{"compound": "(NH4)2Co(SO4)2·6H2O Tutton salt", "method": "r2SCAN+U+rVV10", "volume [Å³ per atom]": 8, "observed": "volume 8.86 Å³/atom (298 K, diffraction)"}